Task: estimate the r2SCAN result for Th5GdCe2 (I4mm).
Answer: volume 31.6 Å³ per atom

In experiments on LiPO3 (monoclinic, P2/c), the formation enthalpy is -1254.8 kJ/mol, or -2.601 eV/atom (298 K).
Task: estimate the HSE06 result for LiPO3 (lithium metaphosphate) (C222_1).
Answer: formation energy -2.36 eV per atom

Task: estimate the r2SCAN+U result for BaNiO2 (I-42d).
Answer: formation energy -1.87 eV per atom

Task: estimate the PBEsol result for AuTlSe (Cmcm).
Answer: calculated least direct gap 0.41 eV

Task: estimate the r2SCAN result for ordered Sr0.5Ca0.5ReO3 (P2_1/m).
Answer: density 8.16 g/cm³ and cohesive energy 5.90 eV/atom

Task: estimate the r2SCAN result for In6Hg3Ir2Li (P6/mmm).
Answer: volume 23.4 Å³ per atom

Task: estimate the r2SCAN+rVV10 result for AgLi2As (F-43m).
Answer: highest vibration at Γ, without the longitudinal shift 340 cm⁻¹

Task: estimate the r2SCAN result for SrGe2N2 (P-3m1).
Answer: net magnetic moment 0.00 μB per atom

Q: What does constrained RPA (on PBEsol's bands without spin) give for VLi7F9 (Cm)?
A: The repulsion U in the frontier d bands by constrained RPA is 6.9 eV, the Hund's coupling J in the frontier d bands by constrained RPA is 0.48 eV, the ratio U/W of the frontier d bands by constrained RPA is 3.20 and the ratio of the cost of moving an electron between two ions to its orbitals' spread by hopping is 4.20.

Q: What does G0W0@r2SCAN give for LiKS (P4/nmm)?
A: The calculated excess of the least direct gap over the band gap by G0W0, before the exciton is 0.03 eV.

Experimentally, RhPS (pyrite type) has a density of 6.14 g/cm³ (298 K, X-ray density).
Task: estimate the PBE result for RhPS (Pmn2_1).
Answer: density 5.84 g/cm³, energy above competing phases 39 meV/atom and cohesive energy 4.81 eV/atom

In experiments on NaVO3 (Pnma), the volume is 13.85 Å³/atom (diffraction).
Q: What does r2SCAN+rVV10 give for metamunirite (sodium trioxovanadate(V))?
A: The volume is 13.2 Å³ per atom.

Task: estimate the r2SCAN+rVV10 result for TlCrCl3 (C2/c).
Answer: volume 24.9 Å³ per atom

Q: What does r2SCAN+U give for Tl2AgNiF5 (P4/mmm)?
A: The volume is 16.3 Å³ per atom.

Task: estimate the r2SCAN+U result for Rb2AlCrF6 (Fm-3m).
Answer: density 4.07 g/cm³ and energy above competing phases 171 meV/atom

Task: estimate the DD-r2SCANH with spin-orbit coupling result for Li3AuC4 (C2/m).
Answer: calculated band gap 4.23 eV

Q: What does r2SCAN+rVV10 give for Sc3Pt2Rb3S10 (C2/m)?
A: The density is 4.10 g/cm³, the energy above competing phases is 29 meV/atom and the cohesive energy is 4.70 eV/atom.

Q: What does r2SCAN give for VCrF5 (C2/c)?
A: The formation energy is -3.03 eV per atom.

Task: estimate the r2SCAN result for Be6Ni6Ca (I4/mmm).
Answer: net magnetic moment 0.00 μB per atom

Q: What does r2SCAN+rVV10 give for AlZn3Pt (P2_13)?
A: The volume is 14.4 Å³ per atom.

Task: estimate the PBE result for MoSr3O6 (P2_1/c).
Answer: density 5.03 g/cm³ and cohesive energy 5.61 eV/atom

Task: estimate the HSE06 result for Ba2YPaO6 (Fm-3m).
Answer: calculated least direct gap 5.60 eV and density 6.78 g/cm³

Q: What does r2SCAN give for GaCo3Zr2 (R-3m)?
A: The volume is 14.8 Å³ per atom.

Q: What does r2SCAN give for ScMnNiSb2 (I212121)?
A: The net magnetic moment is 0.83 μB per atom.